Crystal & Space group & System & Functional & Remark & Result & experimental value \\
\hline
Cd4 Se5 Zn1 & Imm2, orthorhombic & - & GGA-PBE & doubtful & static permittivity 11.9 & - \\
S1 Se1 Ti2 & P-6m2, hexagonal & - & PBEsol+SOC & - & density of states within about 0.2 eV of the Fermi level 0.545 states/eV per atom; mean Fermi velocity 2.469 10⁵ m/s & - \\
Hf1 O8 Ti3 & P2/m, monoclinic & -1% biaxial strain in the (001) plane & GGA-PBE & - & hole mass (harmonic mean over directions) 2.563 m_e; energy relative to the unstrained cell 2.081 meV/atom; mean in-plane stress, positive in tension -2.994 GPa & - \\
orthorhombic ruthenium ditelluride & - & - & GGA-PBE & - & volume 24.1 Å³/atom & volume 22.66 Å³/atom (diffraction) \\